DFT results

Q: What does HSE06, on the structure from r2SCAN+U, of the electrons alone, at long wavelengths give for Gd2TiO5 (Pnma)?
A: The optical anisotropy Δn is 0.023 and the optical refractive index is 1.998.

Task: estimate the r2SCAN result for Zn$_{2}$BeO$_{3}$ (No. 44).
Answer: mean atomic volume 9.9 Å3/atom

Q: What does r2SCAN give for Ba5Sb3O (I4/mcm)?
A: The magnetization M is 0.00 μB/atom.

Q: What does anisotropic Eliashberg theory in r2SCAN give for NaCl-type yttrium monosulfide?
A: The anisotropic Eliashberg T$_{c}$ (r2SCAN, with any spin-orbit correction) is 4.9 K.

Task: estimate the rev-vdW-DF2 result for Th$_{3}$P$_{2}$N$_{2}$ (No. 166).
Answer: formation enthalpy -1.71 eV per atom

Task: estimate the HSE06+D3 result for Au$_{2}$O(SeO$_{3}$)$_{2}$ (No. 32).
Answer: calculated band-gap energy 3.09 eV

Q: What does Boltzmann equation in r2SCAN give for chalcopyrite ZnSnAs2 (I-42d) (temperature: 300)?
A: The mean phonon thermal conductivity at 300 K calculated with the r2SCAN functional is 17.42 W/m·K, the lowest principal lattice thermal conductivity at 300 K from the phonon Boltzmann equation with r2SCAN force constants is 17.07 W/m·K, the ratio of maximum to minimum directional lattice thermal conductivity at 300 K from the Boltzmann transport equation with the r2SCAN functional is 1.06, the ⟨Γ/ω⟩ (phonon BTE, r2SCAN, 300 K) is 1.10 % and the ratio of coherence conductivity κ$_{c}$ to total lattice thermal conductivity κ$_{L}$ at 300 K (BTE with the r2SCAN functional) is 1.47 %.
Experimentally, it has a thermal conductivity of 7.4 W/(m K) (298 K).

Q: What does r2SCAN give for Sc$_{5}$MgAl$_{4}$ (No. 123)?
A: The formation enthalpy is -0.39 eV per atom.

Task: estimate the r2SCAN result for ZrRhGe (No. 62).
Answer: calculated band-gap energy 0.00 eV

Q: What does HSE06 give for lanthanum tungsten nitride (No. 161)?
A: The calculated E$_{g}$^dir is 2.22 eV.
As measured, it has a smallest direct gap of 2.2 eV (powder).

Q: What does r2SCAN+rVV10, with independent particles give for Bi$_{4}$SeS$_{2}$ (No. 166)?
A: The k$_{film}$(193 nm) is 1.45 and the optical constant n of the film at a wavelength of 193 nm is 0.79.

Task: estimate the PBEsol result for TaFeGe (No. 62).
Answer: modulus of elasticity in shear 101 GPa and Young's modulus E 264 GPa

Q: What does HSE06 give for Ruddlesden-Popper Ba$_{3}$Zr$_{2}$S$_{7}$ (No. 139)?
A: The calculated E$_{g}$^dir is 1.57 eV.
When Ba3Zr2S7 (P42/mnm) is measured, the band gap is 1.28 eV (single crystal, 295 K, photoluminescence peak).

Q: What does r2SCAN give for the Hf$_{2}$CuSi$_{2}$ (31$\bar{1}$) surface (No. 12)?
A: The E$_{surf}$ is 1.97 J/m^2.

Task: estimate the r2SCAN+rVV10 result for Bi$_{2}$MgTe$_{4}$ (No. 166).
Answer: calculated band-gap energy 1.03 eV

Task: estimate the r2SCAN result for Pd$_{3}$S$_{4}$ (No. 227).
Answer: modulus of elasticity in shear 28 GPa and Young's modulus E 79 GPa

Q: What does r2SCAN, for the best-conducting or the mean polarisation give for B2 YMg (Pm-3m) (remark: above a zero of ε1 at 1.05 eV that is too damped to count)?
A: The ħω_p of the lowest plasmon (most conductive polarisation or polarisation average) is 4.45 eV.

Q: What does PBE0 give for LiNbO3-type lithium tantalate?
A: The calculated band-gap energy is 6.19 eV.
Measurements on it find a band gap of 4.8 eV (powder, UV-vis diffuse reflectance).

Q: What does r2SCAN give for Sc$_{3}$Al$_{5}$O$_{12}$ (No. 230)?
A: The ρ is 3.86 g cm⁻³, the decomposition energy ΔE$_{d}$ (compound minus competing phases) is 27 meV per atom and the E$_{coh}$ is 6.69 eV per atom.

Task: estimate the r2SCAN result for AgZnGaSe$_{3}$ (No. 20).
Answer: ρ 5.51 g cm⁻³, decomposition energy ΔE$_{d}$ (compound minus competing phases) 13 meV per atom and E$_{coh}$ 3.09 eV per atom

Task: estimate the r2SCANh, of the electrons alone, at long wavelengths result for SrNb$_{6}$O$_{16}$ (No. 8).
Answer: optical anisotropy Δn 0.101 and optical refractive index 2.203

Task: estimate the phonons at Γ and the response to a field (r2SCAN+rVV10) result for Al2SbSe4 (P4/nnc).
Answer: static relative permittivity supplied to AMSET 18.6 and effective PO phonon energy ħω_PO 25 meV

Q: What does r2SCAN+rVV10 give for Ac$_{5}$Sb$_{4}$Te (No. 71)?
A: The formation enthalpy is -1.59 eV per atom.

Task: estimate the r2SCAN+DMFT at 600 K with no U on the anions, paramagnetic, from the conductivity under 0.5 eV result for Zr2TiN2 (C2/m).
Answer: plasma energy from the DMFT conductivity integrated up to 0.5 eV 3.97 eV